Computed values

| formula | symmetry | method | volume per atom [Å^3/atom] | experiment |
|---|---|---|---|---|
| gallium(II) sulfide | No. 42 | LDA | 20.9 | GaS (P63/mmc): volume = 21.57 Å³/atom (diffraction) |
| TcBaN3 | No. 63 | SevenNet-l3i5 (machine-learned potential) | 16.9 | - |
| Ba2Te3S | No. 1 | PBEsol | 36.6 | - |
| CuWTi | No. 129 | PET-MAD-S 1.6 (machine-learned potential) | 14.6 | - |
| zinc zirconate | No. 62 | PBEsol | 11.3 | - |
| ZnHg3SnTe5 | No. 160 | PBE0 | 35.9 | - |
| Nb3TaAsP3 | No. 25 | PBEsol | 15.9 | - |
| KH2N | No. 11 | PET-OMAD-S (machine-learned potential) | 12.9 | volume = 13.86 Å³/atom (diffraction) |